Computed values

## GeSi3 (space group R3m), (0001) plane strained biaxially by +4.5%
PBE results
strain along the (0001) plane normal: -1.570 %

## AuBr (space group P42/ncm)
r2SCAN+D3(BJ) results
effective mass of electrons: 0.71 m0

## O3-type NaCrS2, (0001) plane strained biaxially by -2%
MACE-MPA-0 (machine-learned potential) results
V/N: 18 Å³ per atom
observed: unstrained NaCrS2 (R-3m): volume 17.77 Å³/atom (300 K, diffraction)

## GaBNSb (space group Pmm2), 1.5 GPa
rev-vdW-DF2 results
remark: doubtful
Fermi velocity averaged over the Fermi surface: 7.496 10⁵ m/s

## TaAl (space group C2/m)
LAK results
remark: doubtful: it includes the strain energy of another functional's geometry
formation energy from the elements: -0.2 eV per atom
observed: TaAl (phase not stated): formation enthalpy -19.2 kcal/mol (298 K)

## K3Sb2Cl9 (space group P321), +1.5% biaxial strain in the (0001) plane
r2SCAN results
effective mass of electrons: 0.97 m0

## KMgYN2 (space group P-4m2)
LDA results
elastic stiffness constant C13: 8.38 GPa
elastic stiffness constant C33: 59.41 GPa
elastic stiffness constant C44: 2.97 GPa
Poisson's ratio (Voigt–Reuss–Hill average): 0.312

## ZrPtSi2 (space group Pmn21), (010) plane strained biaxially by +2.4%
LDA results
electronic density of states near the Fermi level (within about 0.2 eV): 0.339 states/eV per atom

## IrRu (space group P4/mmm)
PBE results
electronic density of states near the Fermi level (within about 0.4 eV): 0.949 states/eV per atom

## PdTe2 (space group P63/mmc)
rev-vdW-DF2 results
formation energy from the elements: -0.2 eV per atom
observed: PdTe2 (P-3m1): formation enthalpy -75.75 kJ/mol (298.15 K, solution calorimetry)

## TaS2 (space group Pa-3)
PBE+D3(BJ) results
D_calc: 7.456 g/cc
average nearest-neighbor distance ⟨d_NN⟩: 2.468 Å
lattice parameter a: 6.021 Å
d_min(Ta–any atom): 2.468 Å
observed: TaS2 (trigonal): density 7.1 g/cm³ (powder, pyknometric)

## PtPd2NiSi4 (space group Pm)
LAK results
electronic density of states near the Fermi level (within about 0.2 eV): 0.281 states/eV per atom

## PbCa3O4 (space group C2/m)
PBEsol results
remark: without LO-TO splitting
highest phonon wavenumber at q = 0 (without LO–TO splitting): 450 cm^-1

## YbSi (space group Cmcm), +1.6% uniaxial strain along [100], other dimensions held
WC results
remark: doubtful
Fermi velocity averaged over the Fermi surface: 0.683 10⁵ m/s

## Ge2MoCrTe6, 2D sheet
rVV10 results
largest single-site spin moment (m_max): 3.141 μ_B

## ZrHf3O8 (space group Cm)
LDA results
remark: doubtful: it includes the strain energy of another functional's geometry
formation energy from the elements: -3.9 eV per atom

## WSeTe (space group P-6m2), (0001) plane strained biaxially by +0.75%
PBE+D3(BJ) results
remark: without LO-TO splitting
highest phonon wavenumber at q = 0 (without LO–TO splitting): 290 cm^-1

## Pb6SnS7 (space group R-3m), 4.5 GPa
PET-MAD-S 1.6 (machine-learned potential) results
V/N: 25 Å³ per atom

## SnC (space group P63mc), +3% [1-100] uniaxial strain
GLLB-SC results
calculated minimum direct band gap: 1.092 eV

## GaAlO3 (space group R3m), -0.8% biaxial strain in the (11-20) plane
PBEsol results
strain along the (11-20) plane normal: 0.723 %

## CdSiMoO6 (space group P312), +2.4% [1-100] uniaxial strain
BLYP results
strain energy E_s: 3.587 meV atom⁻¹
longitudinal stress in uniaxial tension (+) or compression (−): 3.948 GPa

## Al2NP (space group P-4m2), cell parameters taken from Ga2NP
LDA results
average nearest-neighbor distance ⟨d_NN⟩: 2.070 Å
Al-site bond length averaged over the 4 nearest neighbours: 2.147 Å

## TaNb3N4 (space group P3m1), at 3 GPa
LDA results
volume change: -0.856 %

## wurtzite SiC, starting from the wurtzite structure
PBE+D3(BJ) results
remark: without LO-TO splitting
highest phonon wavenumber at q = 0 (without LO–TO splitting): 836 cm^-1
observed: SiC (3C (zinc blende), F-43m): highest zone-centre phonon 797.5 cm⁻¹ (292 K, FTIR reflectance)

## MgCdS2 (space group R3m), +2% biaxial strain in the (0001) plane, other dimensions held
RPBE results
calculated minimum direct band gap: 1.883 eV

## SiTi (space group Fm-3m), -1.5% biaxial strain in the (001) plane, other dimensions held
LDA results
remark: without LO-TO splitting
highest phonon wavenumber at q = 0 (without LO–TO splitting): 447 cm^-1

## Al3As2Sb (space group Imm2), +0.8% [100] uniaxial strain
PET-MAD-S 1.6+D3(BJ) (machine-learned potential) results
V/N: 25 Å³ per atom

## wurtzite LiI, (0001) plane strained biaxially by -2.25%
PBEsol results
strain along the (0001) plane normal: 2.258 %

## chalcopyrite AgGaTe2
PBE results
B_0: 43 GPa
observed: bulk modulus 41.2 GPa (by x-ray diffraction under pressure, on a powder)

## GeHf2O6 (space group C222), (100) plane strained biaxially by -2%
HSE06 results
calculated band gap E_g: 5.9 eV

## HfW (space group Pm-3m)
PET-OMAD-S (machine-learned potential) results
V/N: 18 Å³ per atom

## Ba3GeSe4 (space group Pm-3m)
PBEsol results
softest optical mode frequency at q = 0 (negative if unstable): -155.2 cm^-1